DFT results

With PET-MAD-S 1.6 (machine-learned potential), we obtain for WRu2In (Fm-3m, No. 225) (at the lattice parameters of WRu2Al) a shear modulus (Hill average) of 83.28 GPa, a Young's modulus (Hill average) of 231.3 GPa, an elastic constant C11 of 394.3 GPa, an elastic constant C12 of 323.3 GPa, an elastic constant C44 of 145.6 GPa and a Poisson's ratio (Hill average) of 0.389.
Calculations on lithium metagallate (LiGaO2) (I41/amd, No. 141) with DFT (PBEsol) yield a shear modulus (Hill average) of 92.28 GPa, a Young's modulus (Hill average) of 226.1 GPa, an elastic constant C11 of 259.4 GPa, an elastic constant C12 of 107.4 GPa and an elastic constant C13 of 93.49 GPa.
With DFT (PBE), we obtain for wurtzite cadmium(II) sulfide a formation energy of -0.7 eV per atom. Experiment gives it a formation enthalpy of -162 kJ/mol (α (hexagonal), 298 K).
Calculations on fcc copper (biaxially strained by -1.6% in the (001) plane) with DFT (PBEsol) yield a resistivity at 300 K of 2 μΩ cm. In the lab, unstrained Cu (fcc, Fm-3m) shows a resistivity of 1.69 μΩ cm.
Calculations on RhCuAl2 (Fm-3m, No. 225) with WC yield a volume of 13 Å³ per atom.
With DFT (PBEsol), we obtain for zinc-blende GaSb (F-43m) (+1.2% biaxial strain in the (001) plane) a bulk modulus of 49 GPa. In experiments on unstrained GaSb (F-43m), the bulk modulus is 57 GPa.
With DFT (PBEsol), we obtain for L21 ScPd2Ga a bulk modulus of 147 GPa.
Calculations on ScYGaN3 (P3m1, No. 156) with DFT (PBEsol) yield a hole mass (harmonic mean over directions) of 0.611 m_e, a shear modulus (Hill average) of 80.43 GPa, a Young's modulus (Hill average) of 212.1 GPa, an elastic constant C11 of 347.1 GPa and an elastic constant C12 of 140.1 GPa.
Calculations on ZrW3Al2C2 (P3m1) with r2SCAN meta-GGA yield a lowest optical phonon at the zone centre (negative if imaginary) of 64.49 cm⁻¹.
With DFT (PBEsol), we obtain for TaTiAl2 (P4/mmm) (1 + 1 superlattice) a computed band gap of 0.0 eV.
Calculations on nickeline (nickel monoarsenide) (under 5 GPa pressure) with DFT (PBEsol) (remark: doubtful) yield a mean Fermi velocity of 5.594 10⁵ m/s.
With DFT (PBEsol), we obtain for Ti2PtAl (I4/mmm, No. 139) a resistivity times mean free path, ρλ (in the basal plane) of 5.702 10⁻¹⁶ Ω m² and a resistivity times mean free path, ρλ (along c) of 12.70 10⁻¹⁶ Ω m².
With DFT (PBEsol), we obtain for AlBNP (P3m1, No. 156) (uniaxially strained by -1% along [1-100]) a shear modulus (Hill average) of 115.4 GPa, a Young's modulus (Hill average) of 284.1 GPa, an energy relative to the unstrained cell of 1.248 meV/atom, a uniaxial stress, positive in tension of -3.444 GPa and a Poisson's ratio (Hill average) of 0.231.
With GFN1-xTB (tight binding), we obtain for alpha-elemental tin (under 4 GPa pressure) a volume of 32 Å³ per atom. In the lab, Sn (Fd-3m) at ambient pressure shows a volume of 34.19 Å³/atom (diffraction).
With PET-OMAD-S (machine-learned potential), we obtain for AlWCAs (P3m1) a lowest optical phonon at the zone centre (negative if imaginary) of 82.87 cm⁻¹.
With PET-OMAD-S (machine-learned potential), we obtain for In3GaP4 (P-4m2, No. 115) a shear modulus (Hill average) of 33.20 GPa, a Young's modulus (Hill average) of 85.77 GPa, an elastic constant C11 of 119.0 GPa, an elastic constant C12 of 32.07 GPa, an elastic constant C13 of 54.43 GPa and an elastic constant C33 of 97.51 GPa.
With DFT (PBEsol), we obtain for Ti2WAl5 (P4/mmm, No. 123) a resistivity at 300 K of 33 μΩ cm.
Calculations on CaF2 (Fm-3m) (+1% uniaxial strain along [001]) with PET-MAD-S 1.6 (machine-learned potential) yield an energy relative to the unstrained cell of 0.573 meV/atom and a uniaxial stress, positive in tension of 1.374 GPa.
With DFT-LDA, we obtain for Sn2GeSi (P-4m2) (+3.6% biaxial strain in the (001) plane) an energy relative to the unstrained cell of 20.85 meV/atom and a mean in-plane stress, positive in tension of 3.308 GPa.
With DFT (PBEsol), we obtain for InGa2P3 (I-4m2, No. 119) (at the lattice parameters of InAl2P3) a hole mass (harmonic mean over directions) of 0.176 m_e.
Calculations on D022 niobium trialuminide with DFT (PBE) yield a volume of 16 Å³ per atom.
With LAK, we obtain for ilmenite CdSnO3 (R-3) a computed band gap of 2.0 eV. In the lab, it shows a band gap of 3.07 eV (ilmenite).
With DFT-LDA, we obtain for zinc silicon nitride (ZnSiN2) (P3m1, No. 156) (under 3 GPa pressure) a mean electron effective mass of 0.27 electron masses.
Calculations on 2H-zinc(II) sulfide (under 8 GPa pressure) with GW (G0W0 from PBEsol) yield a computed smallest direct gap of 3.813 eV. When ZnS (2H, P63mc) at ambient pressure is measured, the band gap is 3.91 eV (2 K, gap at Gamma).
With DFT (PBEsol), we obtain for 2H delafossite copper indium oxide (under 8 GPa pressure) a lowest optical phonon at the zone centre (negative if imaginary) of 29.34 cm⁻¹, a mean lattice thermal conductivity at 300 K of 25.44 W/(m K), a lattice thermal conductivity across the c axis at 300 K of 23.59 W/(m K), a lattice thermal conductivity along the c axis at 300 K of 29.13 W/(m K) and a mean lattice thermal conductivity at 300 K with a single isotope of each element of 25.81 W/(m K).
Calculations on T2-MgAl2C2 (biaxially strained by +1.6% in the (11-20) plane) with DFT (PBEsol) yield a longitudinal speed of sound in a polycrystal of 9.079 km/s, a transverse speed of sound in a polycrystal of 5.439 km/s and an elastic Debye temperature of 789.7 K.
Calculations on lithium zinc phosphide (LiZnP) (F-43m, No. 216) (uniaxially strained by -1% along [001]) with GW (G0W0 from PBEsol) yield a computed band gap of 1.7 eV. Measurements on unstrained LiZnP (F-43m) find a band gap of 2.04 eV (optical measurement at room temperature).
Calculations on Al3NSb2 (I-4m2) with PW91 yield a density of states within about 0.2 eV of the Fermi level of 0.179 states/eV per atom.
With PET-OMat-S (machine-learned potential), we obtain for L10 AuCu (P4/mmm) (+1.5% biaxial strain in the (001) plane) an energy relative to the unstrained cell of 0.692 meV/atom and a mean in-plane stress, positive in tension of 0.442 GPa.
Calculations on Ni2RuGa3 (P-3m1, No. 164) with PET-OMAD-S (machine-learned potential) yield a volume of 12 Å³ per atom.
Calculations on GaAl2BN4 (I-42m, No. 121) (biaxially strained by -0.8% in the (100) plane) with DFT-LDA yield a mean electron effective mass of 0.38 electron masses.
Calculations on RbF (Fm-3m) (on the lattice of CsF) with GW (G0W0 from PBE) yield a computed band gap of 8.4 eV. In the lab, unstrained RbF (Fm-3m) shows a band gap of 10.3 eV.